{"compound": "Zr2BaSrO6", "space_group": "Pmm2", "method": "PBE", "volume per atom [Å³/atom]": 14.9}
{"compound": "TaYPb2S6", "space_group": "C2/m", "method": "PBE", "remark": "doubtful", "hole effective mass (harmonic mean over directions) [m0]": 0.513}
{"compound": "hcp Re", "space_group": "P63/mmc", "system": "+1.6% uniaxial strain along [1-100]", "method": "PET-OMat-S (machine-learned potential)", "E_strained − E_unstrained [meV/atom]": 4.417, "longitudinal stress in uniaxial tension (+) or compression (−) [GPa]": 6.093}
{"compound": "γ-GaSe", "system": "+2% (0001) biaxial strain, out-of-plane dimension fixed", "method": "PBE+D3(BJ)", "electron effective mass m* [m0]": 0.08, "experimental value": "unstrained GaSe (hexagonal, P63/mmc): electron mass = 1.6 m_e (along c)"}
{"compound": "CdZnGa4O8", "space_group": "F-43m", "method": "TPSS", "volume per atom [Å³/atom]": 11.2}
{"compound": "Cd6S5Se", "space_group": "P3m1", "method": "SevenNet-0 (machine-learned potential)", "remark": "without LO-TO splitting", "top zone-centre optical mode [cm^-1]": 273}
{"compound": "NiCr3Cu4O8", "space_group": "C2/m", "method": "PBE+U", "net spin moment [Bohr magnetons per atom]": 0.12}
{"compound": "In", "space_group": "Fm-3m", "method": "vdW-DF-cx", "volume per atom [Å³/atom]": 26.0, "experimental value": "In (I4/mmm): volume = 25.49 Å³/atom (diffraction)"}
{"compound": "Zr2TaNbSi4", "space_group": "P2/m", "method": "optB88-vdW", "calculated VBM–CBM gap [eV]": 0.00}
{"compound": "SnGe3O8", "space_group": "C2/m", "system": "-1% biaxial strain in the (001) plane", "method": "PBE0@PBE", "calculated smallest direct gap [eV]": 3.507}
{"compound": "KLaSn2O6", "space_group": "P4/mmm", "system": "at 2.5 GPa", "method": "PBEsol", "calculated VBM–CBM gap [eV]": 1.66}
{"compound": "AlGaIn2Sb4", "space_group": "R3m", "method": "PBEsol", "volume per atom [Å³/atom]": 31.8}